{"compound": "NiGe", "space_group": "P6_3/mmc", "system": "on the lattice of NiSn", "method": "PET-OMat-S (machine-learned potential)", "remark": "without LO-TO splitting", "top optical phonon [cm-1]": 214}
{"compound": "ZnMoN2", "space_group": "P6_3/mmc", "system": "+0.75% biaxial strain in the (10-10) plane", "method": "LAK", "theoretical smallest direct gap [eV]": 1.767}
{"compound": "PbFe2I6", "space_group": "C2/m", "method": "B3LYP", "net moment [μB/atom]": 0.89}
{"compound": "Ag3NbSe3Te", "space_group": "R3m", "method": "PET-OMAD-S (machine-learned potential)", "bulk modulus [GPa]": 25}
{"compound": "FeBe3", "space_group": "P4/mmm", "system": "+0.8% uniaxial strain along [110]", "method": "MACE-MPA-0 (machine-learned potential)", "remark": "not the ground state", "volume [Å³/atom]": 8.2}
{"compound": "K3WO3F3", "space_group": "R3", "method": "r²SCAN", "lattice constant a [Å]": 6.230, "lattice constant c [Å]": 15.25, "density [g/cm³]": 3.946, "mean distance to the nearest neighbour [Å]": 2.131}
{"compound": "Ba2PdCuSb2", "space_group": "P-6m2", "method": "HSE", "remark": "without LO-TO splitting", "top optical phonon [cm-1]": 179}
{"compound": "ZrAgCuSn", "space_group": "F-43m", "method": "HSE", "volume [Å³/atom]": 18.2}
{"compound": "zinc-blende ZnO", "system": "+1.2% uniaxial strain along [001]", "method": "Tersoff (force field)", "remark": "without LO-TO splitting", "top optical phonon [cm-1]": 701, "experiment": "ZnO (P63mc): highest zone-centre phonon = 552 cm⁻¹ (the silent B1 mode, at 10 K, by inelastic neutron scattering, on a single crystal)"}
{"compound": "MnGaGe", "space_group": "P4/nmm", "system": "-0.8% uniaxial strain along [100]", "method": "BEEF-vdW", "net moment [μB/atom]": 0.73, "experiment": "unstrained MnGaGe (P4/nmm): saturation moment per atom = 0.5533 μB (4.2 K, saturation magnetization)"}
{"compound": "ScInN2", "space_group": "R-3m", "method": "r²SCAN", "hole mass (harmonic mean over directions) [m_e]": 0.425}
{"compound": "Pt6CuSb", "space_group": "Fm-3m", "method": "GGA-PBEsol", "lowest optical phonon at the zone centre (negative if imaginary) [cm⁻¹]": 27.83, "electron-phonon coupling constant λ": 0.344, "electrons' mean free path at 300 K [nm]": 6.659}
{"compound": "Ba2ZrSnO6", "space_group": "Fm-3m", "method": "r²SCAN", "remark": "doubtful: two programs disagree under PBEsol", "mean lattice thermal conductivity at 300 K [W/(m K)]": 8.452, "mean lattice thermal conductivity at 300 K with a single isotope of each element [W/(m K)]": 8.559}
{"compound": "Zr4PbGe", "space_group": "Imma", "method": "GGA-PBEsol", "lowest optical phonon at the zone centre (negative if imaginary) [cm⁻¹]": 53.11}
{"compound": "GaMoO4F", "space_group": "P4/nmm", "method": "HSE06+BSE", "binding energy of the lowest direct exciton [eV]": 1.620, "energy of the lowest bright exciton [eV]": 3.813, "refractive index at 589 nm with excitons": 1.927}
{"compound": "Li3AlP2", "space_group": "Ibam", "method": "HSE", "mean electron mass [m_e]": 0.66}